Calculations on MnHgCl2 (C2/m, #12) with PBEsol+U yield a maximum local spin moment of 4.692 μB.

Calculations on Sr2CuF6 (Cmce) (-0.5% uniaxial strain along [100]) with hybrid DFT (HSE06) yield a maximum local spin moment of 0.802 μB.

With HISS, we obtain for BaGd2S3 (C2/m) (on the lattice of BaGd2Se3) a maximum local spin moment of 7.166 μB.

With DFT (r2SCAN), we obtain for Sr2RuMnO6 (I4/m, #87) (remark: not the ground state) a maximum local spin moment of 2.792 μB.

Calculations on MnGeF4 (C2/c, #15) with PBE0 yield a maximum local spin moment of 4.430 μB.

Calculations on MnIrO4 (P2/m, #10) (+2% biaxial strain in (100), no Poisson relaxation) with hybrid DFT (HSE06) (remark: doubtful) yield a maximum local spin moment of 3.303 μB.

Calculations on LaFeO3 (R-3c, #167) (ferromagnetic alignment) with PBEsol+U yield a maximum local spin moment of 3.939 μB. In the lab, LaFeO3 (orthorhombic perovskite, Pnma) shows an ordered moment of 4.4 μB (for Fe, neutron diffraction).

Calculations on Mo2VSe2Te4 (P3m1, #156) (+2% equibiaxial strain in (0001)) with r2SCAN+SOC yield a maximum local spin moment of 1.408 μB and a maximum absolute m_orb over all atomic sites of 0.011 μB.

Calculations on Cs4NiO4 (C2/m, #12) with DFT (r2SCAN) yield a maximum local spin moment of 0.966 μB.

Calculations on NiOF3 (C2/m, #12) (uniaxial strain ∥ [010]: -2.4%) with r2SCAN+rVV10 yield a maximum local spin moment of 2.045 μB and a uniaxial stress σ (positive in tension) of -2.754 GPa.

With rev-vdW-DF2+U, we obtain for Sr2FeTaO6 (P4/mmm, #123) (+3% biaxial strain in (001), no Poisson relaxation) a maximum local spin moment of 4.290 μB.

Calculations on RbCeTe2 (R-3m, #166) with DFT (r2SCAN) yield a maximum local spin moment of 1.019 μB.

With hybrid DFT (HSE06), we obtain for FeRuAu2O8 (I-4, #82) a maximum local spin moment of 1.984 μB.

Calculations on ε-Fe3N (moments aligned ↑↑↓↓) with DFT (r2SCAN) yield a maximum local spin moment of 2.603 μB. Experiment gives Fe3N (P6322) an ordered moment of 2.2 μB (powder, for Fe, 4.2 K, time-of-flight neutron diffraction).

With HSEsol, we obtain for InNiF6 (R-3, #148) (↑↓↑↓ spin stacking of (10-11) planes) a maximum local spin moment of 0.830 μB.

With DFT (LDA), we obtain for CrSCl (P3m1) a maximum local spin moment of 2.686 μB, a MAE per atom (> 0 for easy axis) of 0.023 meV per atom, a magnetocrystalline anisotropy energy per unit volume (positive values favor an easy axis) of 0.209 MJ/m³ and an orbital magnetic moment of the most magnetic element of -0.021 μB.